According to r2SCAN+U, a (010) slab of Fe2P2O7 (P-1) (terminated by 2 O, with Fe beneath, from the bulk band edges) has an ionization potential (IP) of 5.7 eV.

At the DFT-HSE06 level, a (021) slab of LiBS2O8 (Pc) (terminated by half a plane of O, with O, O (out of 3 O) and 2 O beneath, from the bulk band edges) shows an ionization potential (IP) of 10.5 eV.

At the r2SCAN+U level, a (011) slab of Na2MnGeO4 (Pc) (terminated by half a plane of Na, with Na and O beneath, from the bulk band edges) shows an ionization potential (IP) of 4.1 eV.

According to DFT-r2SCAN, a (001) slab of α-CaZn2(PO4)2 (O-terminated, with Zn beneath, from the bulk band edges) has an ionization potential (IP) of 8.2 eV.

At the DFT-r2SCAN level, a (10-11) slab of 12R-Cs2NaAlF6 (terminated by 2.5 F (out of 3 F), with Cs beneath, from the bulk band edges) shows an ionization potential (IP) of 7.8 eV.

At the DFT-r2SCAN level, the (001) surface of wolframite-type InVO4 (P2/c) (ending in O over O, from the bulk band edges) shows an ionization potential (IP) of 8.5 eV.

According to r2SCAN+U, a (100) slab of Y3CoO6 (Cmc2_1) (terminated by half a plane of O, with Y, half a plane of O and YCoO2 beneath, from the bulk band edges) has an ionization potential (IP) of 5.9 eV.

At the DFT-r2SCAN level, the (100) surface of HgZnS2 (Pmc21) (ending in HgS over ZnS, from the bulk band edges) shows an ionization potential (IP) of 5.8 eV.

At the DFT-HSE06 level, a (010) slab of Zn5Te4S (Imm2) (Zn-terminated, with Te, Te, Zn and ZnS beneath, from the bulk band edges) shows an ionization potential (IP) of 5.4 eV.

At the r2SCAN+rVV10 level, a (100) slab of Ba6TeSe2S3 (C2/m) (Ba-terminated, with BaSeS beneath, from the bulk band edges) shows an ionization potential (IP) of 4.2 eV.

According to DFT-HSE06, a (101) slab of Rb3Mn2Cl7 (I4/mmm) (terminated by half a plane of Rb, with Cl, Rb and Cl beneath, from the bulk band edges) has an ionization potential (IP) of 6.5 eV.

At the DFT-HSE06 level, the (001) surface of Sr3MoO6 (P21/c) (ending in O over 2 Sr, from the bulk band edges) shows an ionization potential (IP) of 5.4 eV.

At the DFT-r2SCAN level, the (001) surface of Ba(SCN)2 (C2/c) (ending in N over C, from the bulk band edges) shows an ionization potential (IP) of 7.0 eV.

At the DFT-HSE06 level, a (11-20) slab of AuRuF6 (R-3) (F-terminated, with F beneath, from the bulk band edges) shows an ionization potential (IP) of 7.7 eV.

At the DFT-HSE06 level, a (001) slab of Hf3ZrO8 (I-42m) (terminated by 2 O, with HfZr beneath, from the bulk band edges) shows an ionization potential (IP) of 9.0 eV.

According to DFT-HSE06, the (100) surface of orthorhombic GeS (Pnma) (ending in Ge over S, from the bulk band edges) has an ionization potential (IP) of 5.1 eV. In the lab, GeS (orthorhombic layered, Pnma) shows an ionisation energy of 5.74 eV (XPS).

According to DFT-r2SCAN, a (110) slab of MgGa2V3O8 (C2/m) (Ga-terminated, with 3 O beneath, from the bulk band edges) has an ionization potential (IP) of 4.6 eV.

At the DFT-HSE06 level, the (102) surface of Te2O5 (P21) (ending in TeO over 3 O, from the bulk band edges) shows an ionization potential (IP) of 7.9 eV.

At the r2SCAN+rVV10 level, the (011) surface of HgC4N3H5Cl2 (P21/m) (ending in H (out of NH2) over H (out of HCl2), 2 C (out of C3N), CNH (out of HgC2N2H2), CN (out of C3N), Cl (out of HCl2), NH (out of NH2) and H, from the bulk band edges) shows an ionization potential (IP) of 5.6 eV.

At the DFT-HSE06 level, a (010) slab of Ge(SO3)2 (P2_1/c) (O-terminated, with O, S, O and Ge beneath, from the bulk band edges) shows an ionization potential (IP) of 10.8 eV.

At the DFT-HSE06 level, a (001) slab of Ca5Ge3O11 (P-1) (terminated by 2 O, with Ca, half a plane of Ca and Ge beneath, from the bulk band edges) shows an ionization potential (IP) of 6.2 eV.

According to DFT-HSE06, a (0001) slab of ferroelectric BaAl2O4 (terminated by 3 Al, with AlO3 beneath, from the bulk band edges) has an ionization potential (IP) of 7.3 eV.

According to DFT-HSE06, the (10-11) surface of K4CdCl6 (R-3c) (ending in Cl over 2 K, from the bulk band edges) has an ionization potential (IP) of 6.8 eV.

According to DFT-HSE06, a (111) slab of CaCu2O4 (Pmna) (O-terminated, with Cu beneath, from the bulk band edges) has an ionization potential (IP) of 7.3 eV.